Calculated properties

Task: estimate the GGA-PBEsol result for tetragonal CaZrN2 (P4/nmm) (remark: without LO-TO splitting).
Answer: highest optical phonon frequency at Γ 745 cm⁻¹

Q: What does optB88-vdW give for 2H-ZnS (-2.4% uniaxial strain parallel to [11-20])?
A: The E(ε) − E(0) is 3.327 meV per atom and the σ (uniaxial, tension positive) is -2.178 GPa.

Q: What does r2SCAN+D3(BJ) give for monoclinic C3BrN (P21/m) (under 3 GPa)?
A: The calculated band-gap energy is 3.25 eV.

Task: estimate the r²SCAN result for orthorhombic In2Al2AsSb3 (Pmm2).
Answer: lattice parameter along the a axis 4.401 Å, unit-cell parameter b 4.424 Å, lattice parameter c 12.49 Å, crystallographic density Dx 4.941 g/cc and avg. NN distance rNN 2.657 Å

Task: estimate the GGA-PBEsol result for hexagonal Zr4CdSiC2 (P-6m2) (remark: doubtful).
Answer: intrinsic resistivity at 300 K 47.8 uOhm cm

Task: estimate the GGA-PBEsol result for Hg6S5Se (R3m) (remark: metallic, and in good metals electrons carry most of the heat; the lattice part leaves out scattering by electrons, so may be too high).
Answer: frequency of the lowest Γ-point optical mode (negative values denote imaginary frequencies) 16.47 cm⁻¹, direction-averaged lattice contribution to the thermal conductivity at room temperature 0.831 W/(m·K), in-plane (⊥ c) lattice thermal conductivity at room temperature 0.833 W/(m·K), lattice contribution to the c-axis thermal conductivity at room temperature 0.827 W/(m·K) and orientation-averaged phonon thermal conductivity at room temperature for isotopically pure material 0.833 W/(m·K)

Q: What does r²SCAN give for tetragonal HfPtAgCu (I-4m2)?
A: The formation energy is -0.42 eV/atom.

Task: estimate the HSE06 result for monoclinic Gd3YO4F4 (Cm) (remark: doubtful).
Answer: hole eff. mass (directional harmonic avg.) 2.829 mₑ

Q: What does r²SCAN give for tetragonal MnZnCo2Se4 (P-42m)?
A: The D(E) averaged from about 0.4 eV below to about 0.4 eV above EF is 0.357 states/eV per atom and the spin polarization near the Fermi level is -21.98 %.

Q: What does PBEsol+DMFT give for L12 CrPd3?
A: The calculated band-gap energy is 0.00 eV.

Q: What does vdW-DF2 give for Cu2SnBr6 (R-3)?
A: The Voigt–Reuss–Hill shear modulus is 6.67 GPa, the Young's modulus (Voigt–Reuss–Hill average) is 17.38 GPa, the elastic tensor component C11 is 34.23 GPa, the elastic tensor component C12 is 12.84 GPa, the elastic tensor component C13 is 6.15 GPa and the elastic tensor component C33 is 19.92 GPa.

Task: estimate the PET-MAD-S 1.6 (machine-learned potential) result for cubic GaN (applied [110]–[001] shear of +3%).
Answer: E(ε) − E(0) 5.129 meV per atom and shear stress 4.806 GPa

Task: estimate the PET-OMat-S (machine-learned potential) result for trigonal Na2SnAs2 (P-3m1).
Answer: Voigt–Reuss–Hill shear modulus 6.77 GPa, Young's modulus (Voigt–Reuss–Hill average) 18.82 GPa, elastic tensor component C11 42.89 GPa, elastic tensor component C12 38.76 GPa, elastic tensor component C13 20.34 GPa and elastic tensor component C33 29.56 GPa

Q: What does GGA-PBEsol give for Sr2MgCrO6 (I4/m)?
A: The calculated lowest direct band-gap energy E_dir is 0.408 eV.

Task: estimate the MACE-MPA-0 (machine-learned potential) result for trigonal Zr6C2N (P-31m).
Answer: volume 16.9 Å³ per atom

Measurements on NaBF4 (Cmcm) at ambient pressure find a volume of 12.11 Å³/atom (diffraction).
Task: estimate the HSE06 result for orthorhombic NaBF4 (under 1.5 GPa).
Answer: volume 11.6 Å³ per atom